Simulation summary

r2SCAN+D3(BJ) run on Pt3TaSe8 (C2/m, no. 12), pressure: 8 GPa finished: d_max from Se to its first coordination shell = 2.571 angstrom, volume strain ε_V = -13.30 %
SOGGA11 run on SnCd2SiP4 (I-4, no. 82) finished: computed bandgap = 1.19 eV
B3PW91 run on cubic perovskite thallium manganese fluoride, ε_[001] = -1%, uniaxial finished: maximum site-projected spin moment = 4.603 Bohr magnetons; vs observed: unstrained TlMnF3 (cubic perovskite, Pm-3m): ordered moment = 4.9 μB (for Mn, 4.2 K, neutron diffraction)
PBEsol+D3(BJ) run on hexagonal zinc sulphide, under +1.2% shear between [1-100] and [11-20] finished: direction-averaged hole mass m_h (harmonic mean) = 0.448 m₀; vs observed: unstrained ZnS (P63mc): hole mass = 1.4 m_e (along c, top)
r2SCANh run on CdLaPO (R-3m, no. 166) finished: computed direct gap E_g,dir = 2.237 eV
LDA run on C10H6F6N2O2 (P-1, no. 2), pressure: 2 GPa finished: effective mass of electrons = 1.86 m₀
HSEsol run on SnTiCa2PN3 (Pm, no. 6) finished: computed direct gap E_g,dir = 0.856 eV
Stillinger-Weber (force field) run on Zn8SeTe7 (Pmm2, no. 25) finished: bulk modulus K = 57 GPa